{"compound": "BiTaO4", "space_group": "Pbcn", "method": "DFT-r2SCAN", "cell volume per atom [A^3/atom]": 14.2, "measured": "BiTaO4 (Pnna): volume = 13.72 Å³/atom (diffraction)"}